Calculated properties

CsCl-type VMn; r2SCAN; mean V Bader volume: 11.5 Å3; mean Mn Bader volume: 14.8 Å3
LiIn2PaTe4 (space group P2/m); r²SCAN+rVV10; real part of the dielectric constant at a wavelength of 633 nm: 16; imaginary part of the dielectric function at 633 nm: 11
Cu2CdGeSe4 (space group Pc); r2SCAN; mean Cu Bader volume: 15.5 Å3; mean Cd Bader volume: 21.3 Å3; mean Ge Bader volume: 16.6 Å3; mean Se Bader volume: 29.1 Å3
vacancy-ordered double perovskite Cs2SnCl6 (space group Fm-3m); r²SCAN+rVV10; shear modulus μ: 8.5 GPa; elastic modulus: 21.7 GPa; Poisson coefficient: 0.27; density: 3.65 g/cm^3; bulk modulus under hydrostatic loading: 15.5 GPa; elastic anisotropy (universal index): 0.46
CH6O8P2Pu (space group P21/c); r²SCAN+rVV10 shifted to the HSE06 gap; direct absorption edge (α = 1 μm⁻¹): 3.36 eV; calculated optical absorption onset relative to E_g: 0.05 eV; direct absorption edge (α = 10 μm⁻¹): 4.54 eV; coefficient of direct absorption for 589 nm light: 0.00 per μm; maximum theoretical PV efficiency for a 0.5-micrometer-thick absorber (direct absorption only): 1.9 %
ZrCuSiAs-type LaMnAsO (space group P4/nmm); r²SCAN shifted to the HSE06 gap; refractive index in the long-wavelength limit: 2.89; high-frequency dielectric constant ε_∞: 8.38; refractive index n (λ = 589 nm): 3.27; optical birefringence (λ → ∞): 0.277; birefringence at 589 nm: 0.275; direct absorption edge (α = 1 μm⁻¹): 1.77 eV; vs experiment: electronic permittivity = 8 (tetragonal, ceramic, 294 K, spectroscopic ellipsometry)
MgTaVO6 (space group P42nm); r²SCAN shifted to the HSE06 gap; refractive index in the long-wavelength limit: 2.51; high-frequency dielectric constant ε_∞: 6.28; refractive index n (λ = 589 nm): 2.76; optical birefringence (λ → ∞): 0.060; birefringence at 589 nm: 0.033; direct absorption edge (α = 1 μm⁻¹): 2.69 eV
Cu5Sn2Te7 (space group C2); r²SCAN+rVV10; second-order elastic constant C44: 28.1 GPa; second-order elastic constant C55: 19.0 GPa; second-order elastic constant C66: 29.0 GPa; second-order elastic constant C15: -7.6 GPa; second-order elastic constant C25: 0.5 GPa; second-order elastic constant C35: 6.4 GPa